First-principles data

Within hybrid DFT (HSE06), Ru4NiGe5 in C2/m is found to have a formation enthalpy of -0.25 eV atom⁻¹.
Within HSEsol+SOC, the (010) surface of Y4N2STe2 in C2/m (7.9 Å film) (remark: doubtful: it includes the strain energy of another functional's geometry) is found to have a specific surface energy of 1.04 J/m².
A neutral vacancy on the Pt sublattice (V_Pt) (site 5 of 7) in Pt₁₁Al₅ in P2/m, #10 (periodic cell with 32 atoms) was studied in hybrid DFT (HSE06), where its DOS near EF (about ±0.4 eV) equals 0.287 states/eV per atom.
The (101) surface of Cu2Al5 in I4/mmm (8.3 Å film) was studied in WC, where its work function equals 3.92 eV.
Within DFT (LDA), a neutral P-on-B antisite in InBPAs in Pmm2 (32-atom cell) is found to have a DOS near EF (about ±0.4 eV) of 0.173 states/eV per atom.
Within HSE12, the (010) surface plane of Ga₂AlAsSe₃ in Cm, #8 (slab thickness = 3.9 Å) is found to have a VBM depth below vacuum of 6.78 eV.
The (001) surface plane of BaSr₂Pd in Cmcm, #63 (slab thickness = 5.2 Å) was studied in MACE-MPA-0 (machine-learned potential), where its specific surface energy equals 0.27 J/m².
Within SCAN, a neutral Ge vacancy (site 2 of 11) in SnGe11 in Pm (24-atom cell) (remark: doubtful: a label or description may not fit the structure that was computed) is found to have a DOS near EF (about ±0.4 eV) of 0.170 states/eV per atom.
A Bi dopant on a Ru site (Bi_Ru) in Ba₃ZrRu₂O₉ in P6₃/mmc, #194 (1 out of 4) was studied in DFT (r2SCAN), where its lattice parameter a equals 5.848 angstrom, its lattice parameter c equals 14.84 angstrom, its doped-site bond distance d_avg, averaged over the 6 nearest neighbours equals 2.230 angstrom and its per-atom volume change ΔV/V0 equals 5.578 %.
The (100) surface plane of MoFePtNi in I4̄m2, #119 (slab thickness = 3.6 Å) was studied in PBEsol+DMFT, where its largest long-lived d-shell local moment in the paramagnetic state equals 2.514 μB and its max. instantaneous d moment equals 2.767 μB.
Within hybrid DFT (HSE06), a neutral Se-on-Te antisite (Se_Te) in a sheet of Hf₃S₂SeTe₃ (supercell size: 36 atoms, reference: pure elements) (remark: doubtful: it includes the strain energy of another functional's geometry) is found to have a formation energy of -0.82 eV.
Within DFT-PBEsol, Ir₂Co₃Ag in P3m1, #156 is found to have a S-wave velocity of the polycrystalline material of 2.612 km/s and a Debye temperature derived from elastic moduli of 370.7 K.
Within DFT (r2SCAN), a Ti dopant on a Cu site (Ti_Cu) in copper aluminum telluride in I4̄2d, #122 (1 out of 8) is found to have a substitutional energy of 1.15 eV.
Nb2Ni3Si in R-3m was studied in AM05, where its DOS near EF (about ±0.4 eV) equals 1.228 states/eV per atom.
A neutral Te self-interstitial (Teᵢ) in Cd₅Zn₃Se₆Te₂ in R3m, #160 (supercell size: 48 atoms, reference: pure elements) was studied in hybrid DFT (HSE06), where its formation energy equals 1.71 eV.
The (110) surface plane of NaAgC₂ in P4/mmm, #123 (slab thickness = 15.8 Å) was studied in DFT-PBEsol, where its E_vac − E_CBM equals 4.01 eV.
Within DFT-PBEsol, lithium arsenide in Immm, #71 is found to have an atomic volume of 14.0 A^3/atom. Experiment gives Li3As (P63/mmc) a volume of 16.27 Å³/atom (diffraction).
Within DFT-PBEsol, Cs₂InCl₅ in I4mm, #107 is found to have a static k value of 7.0.
Within hybrid DFT (HSE06), the (010) surface plane of MgSbSe₂Br in C2/m, #12 (slab thickness = 7.9 Å) is found to have an average distance from each atom to its closest neighbor of 2.559 angstrom, a distance between the top and bottom atomic planes of the slab of 6.620 angstrom and a minimum interatomic distance of 2.448 angstrom.
Within DFT (r2SCAN), a neutral vacancy on the La sublattice (V_La) in LaPtAlSi₂ in I4mm, #107 (periodic cell with 45 atoms) is found to have a DOS near EF (about ±0.4 eV) of 0.309 states/eV per atom.
Se substituting for O in α-PbO2-type GeO2 in Pbcn (1 in 16) was studied in DFT (LDA), where its computed largest energy gap near the Fermi level equals 0.541 eV and its computed energy gap between occupied and unoccupied states equals 0.541 eV. As measured, undoped GeO2 (rutile, P42/mnm) has a band gap of 4.6 eV.
Within SG4, a neutral Pd vacancy in MgPt6Pd in Fm-3m (32-atom cell, from the pure elements) (remark: doubtful: it includes the strain energy of another functional's geometry) is found to have a formation energy of 2.08 eV.
The (110) surface plane of RuRh₂NiAl₄ in P4mm, #99 (slab thickness = 10.5 Å) was studied in DFT (LDA), where its work function equals 4.91 eV.
A neutral vacancy on the Cs sublattice (V_Cs) in CsAgZrF₆ in P312, #149 (supercell size: 54 atoms, reference: pure elements) was studied in hybrid DFT (HSE06) (remark: doubtful: it includes the strain energy of another functional's geometry), where its formation energy equals 6.67 eV.